Calculated properties

Compound & Symmetry & Case & Method & Result & experiment \\
\hline
ordered In₀.₅Al₀.₅Sc₂Sb₃ & Cm & on the lattice of InGa4AlSb6 & DFT (PBE) & DOS near EF (about ±0.4 eV) 0.502 states/eV per atom & - \\
Fe₃CoNi₈ & Pmmm & - & PET-OMat-S (machine-learned potential) & bulk modulus K 169 GPa & - \\
Fe₂PtNi₉ & Cmmm & -0.8% uniaxial strain along [100] & PET-OMat-S (machine-learned potential) & E_strain 0.572 meV/atom; uniaxial tensile stress (negative in compression) -2.044 GPa & - \\
ordered Al₀.₅Ga₀.₅As₀.₅P₀.₅ & Pmm2 & -2.4% biaxial strain in the (010) plane & PET-OMAD-S (machine-learned potential) & average volume per atom 20.8 A^3/atom & - \\
ordered Cd₀.₅Zn₀.₅O & P4̄m2 & +1.5% uniaxial strain along [100] & r2SCAN+rVV10 & average volume per atom 13.9 A^3/atom & - \\
Ni2CuSn & P3m1 & - & MACE-MPA-0 (machine-learned potential) & average volume per atom 13.4 A^3/atom & Ni2CuSn (Fm-3m): volume = 13.05 Å³/atom (diffraction) \\
ordered NaTa₀.₅Nb₀.₅O₃ & P4/m & +1% biaxial strain in the (001) plane & PET-OMAD-S (machine-learned potential) & average volume per atom 12.1 A^3/atom & - \\
LuAlO3 & R32 & on the lattice of ScAlO3 & MACE-MPA-0 (machine-learned potential) & lowest optical phonon frequency at Γ (imaginary shown as negative) 157.8 cm^-1 & - \\
RuPtNi₂Ge₄ & Pm & +2.4% biaxial strain in the (001) plane & r2SCAN meta-GGA & DOS near EF (about ±0.2 eV) 0.286 states/eV per atom & - \\
ordered Hf₀.₅Zr₀.₅ & Cmmm & - & RPBE & average volume per atom 23.2 A^3/atom & - \\
TaW₂ & Fmmm & +2.4% uniaxial strain along [001] & MACE-MPA-0 (machine-learned potential) & E_strain 8.501 meV/atom; uniaxial tensile stress (negative in compression) 6.724 GPa & - \\
Co₂PdSi₆ & P3̄m1 & - & DFT (PBE) & density 5.222 g/cm3; mean NN distance 2.311 Å; lattice constant a 3.852 Å; c-axis length 9.721 Å; average Pd-site bond length (8 nearest neighbors) 2.493 Å & - \\
GeSi2N4 & P21/m & at 15 GPa & GFN1-xTB (tight binding) & average volume per atom 11.0 A^3/atom & - \\
Ta₂WN₃ & P6̄ & - & PW91 & DOS near EF (about ±0.2 eV) 0.393 states/eV per atom & - \\
ordered Hf₀.₂₅Zr₀.₃₇₅Ti₀.₃₇₅Si & Pmm2 & at 12 GPa & optB88-vdW & DOS near EF (about ±0.4 eV) 0.501 states/eV per atom & - \\
Sn₃SSe₅ & - & 2D sheet & GLLB-SC & calculated lowest direct band-gap energy E_dir 1.652 eV & - \\